First-principles data

PET-OMAD-S (machine-learned potential) run on cubic gallium monoarsenide, +1.2% uniaxial strain along [110] finished: lowest zone-center optical phonon frequency (negative if imaginary) = 251.9 cm^-1
LDA run on rock-salt caesium fluoride (remark: without LO-TO splitting) finished: ω_max(Γ) = 139 cm^-1; vs lab value: CsF (Fm-3m): highest zone-centre phonon 127 cm⁻¹ (film, far-infrared transmission)
WC run on breithauptite (NiSb) in P63/mmc, at 20 GPa finished: density of states N(E) averaged over approximately EF ± 0.2 eV = 0.399 states/eV per atom, mean Fermi velocity ⟨vF⟩ = 7.138 10⁵ m/s
PBE run on hexagonal WC in P-6m2, at 7.5 GPa finished: c-axis resistivity scaling figure of merit (ρ0λ) = 27.77 10⁻¹⁶ Ω m²
BKS (force field) run on β-cristobalite SiO2 in I-42d finished: mean atomic volume = 16.9 Å³ per atom; vs lab value: SiO2 (P3121): volume 12.56 Å³/atom (diffraction)
SCC-DFTB (tight binding) run on dhcp metallic silver, -3% biaxial strain in the (0001) plane finished: mean atomic volume = 18.6 Å³ per atom; vs lab value: unstrained Ag (P63/mmc): volume 18.04 Å³/atom (diffraction)
r2SCAN run on AuAgIn in F-43m finished: ΔHf = -0.11 eV/atom
PBE run on HfNbSi2 in R-3m (remark: without LO-TO splitting) finished: ω_max(Γ) = 373 cm^-1
Tersoff (force field) run on wurtzite GaN in P63mc, -1% biaxial strain in the (0001) plane finished: elastic strain energy = 3.042 meV/atom, average in-plane normal stress (+ tensile, − compressive) = -4.333 GPa
r2SCAN run on B2 TaMo (remark: doubtful) finished: mean Fermi velocity ⟨vF⟩ = 7.630 10⁵ m/s
PBEsol run on BaSr2Al3Ge3H3 in R3 finished: mean atomic volume = 19.4 Å³ per atom
PBE run on NaZnSb (sodium zinc antimonide) in P4/nmm, +2% biaxial strain in the (001) plane finished: density of states N(E) averaged over approximately EF ± 0.2 eV = 0.130 states/eV per atom
PBEsol run on Ta2MoCN2 in Amm2 finished: mean atomic volume = 11.2 Å³ per atom
PBEsol run on CsCl-type TiRu, +0.5% biaxial strain in the (001) plane (remark: without LO-TO splitting) finished: ω_max(Γ) = 226 cm^-1
MACE-MPA-0 (machine-learned potential) run on TaSiC2 in P-4m2 finished: elastic tensor component C44 = 23.46 GPa, νH = 0.380, aggregate compressional wave velocity VP = 5.097 km/s, polycrystalline shear wave velocity = 2.244 km/s, Debye temperature ΘD from the average sound velocity = 328.5 K
LDA run on zinc-blende indium monophosphide in F-43m, +0.75% biaxial strain in the (001) plane finished: computed energy gap = 0.34 eV; vs lab value: unstrained InP (sphalerite, F-43m): band gap 1.35 eV (at Γ)